Computed values

[rev-vdW-DF2] trigonal Sc₂GeSb₂Se₇ (No. 164), +1.5% biaxial strain in the (0001) plane, other dimensions held: mean electron effective mass = 0.26 m_e
[r²SCAN] orthorhombic Ba₂TiPbO₆ (No. 38), -1.5% biaxial strain in the (001) plane: calculated smallest direct gap = 1.879 eV
[LDA] CaLa2TiO6 (P21/c), +0.75% uniaxial strain along [010]: calculated smallest direct gap = 3.373 eV
[PBE0] orthorhombic bismuth niobate (BiNbO₄) (No. 65): calculated band gap = 3.00 eV; vs lab value: BiNbO4 (Pnna): band gap 3.08 eV (powder, diffuse reflectance)